Computed values

crystal, space group, case, method, remark, result, measured
Sb3ScSeTe2, "R3m, No. 160", -, GGA-PBEsol, doubtful, DOS within ~0.2 eV of EF 0.188 states/eV per atom, -
C3Si, "P-4m2, No. 115", -, GGA-PBEsol, -, density 3.349 g/cm3; mean nearest-neighbor separation 1.686 Å; average bond length from Si to its 4 closest atoms 1.829 Å; average bond length from C to its 4 closest atoms 1.702 Å, -
yttrium niobium oxide (YNbO4), "P2_1, No. 4", "(100) surface plane, slab thickness = 5.1 Å", vdW-DF-C09, -, calculated minimum vertical band gap 2.821 eV, "bulk YNbO4 (monoclinic fergusonite, C2/c): band gap = 4.55 eV (powder, UV-vis diffuse reflectance)"
Mg3Cu5, C222, -, GGA-PBE, -, DOS within ~0.4 eV of EF 0.304 states/eV per atom, -